Simulation summary

When Y2ScInN4 (P4/mmm) (-1% biaxial strain in the (001) plane) is calculated with HSE, the volume is 13.1 Å³/atom. When InGa3P4 (Pm) (at 1.5 GPa) is calculated with GGA-PBEsol, the lowest ω_opt(Γ) (< 0 if imaginary) is 53.22 cm⁻¹. We ran HSE on Ba2HgO2Br2 (C2/m) (+2.4% uniaxial strain along [001]) and found that its computed lowest direct band-gap energy E_dir is 5.135 eV. We ran LAK on Fr2MnI6 (francium manganese iodide) (Fm-3m) and found that its largest local magnetic moment (spin contribution) is 3.689 μB. We ran r²SCAN on BaCuAlSi2 (barium copper aluminum silicide) (I-4m2) (remark: without LO-TO splitting) and found that its ω_max(Γ) is 342 cm⁻¹. When Co3NiSi2 (cobalt nickel silicide) (P-4m2) is calculated with r2SCAN+rVV10, the volume is 11.8 Å³/atom. We ran PET-MAD-S 1.6 (machine-learned potential) on ScAl3N4 (R3m) (+1.5% biaxial strain in the (0001) plane) and found that its volume is 11.7 Å³/atom. We ran GGA-PBEsol on Y3SeS2F3 (R32) and found that its volume is 16.8 Å³/atom. When tetragonal scheelite BiVO4 (I41/a) (+1.5% biaxial strain in the (110) plane) is calculated with r²SCAN, the volume is 12.9 Å³/atom. As measured, unstrained BiVO4 (Pbcn) has a volume of 13.44 Å³/atom (diffraction). We ran HSE on Zn5SnSi (P4/mmm) and found that its mean density of states in a window of roughly ±0.2 eV centred on E_F is 0.254 states/eV per atom. We ran HSE on CuSc2O (copper scandium oxide) (R3m) ((0001) biaxial strain, ε = +1.5%) and found that its volume is 15.0 Å³/atom. When ZrFeRhGa (F-43m) (at 12 GPa) is calculated with HSE, the computed electronic band gap is 0.88 eV.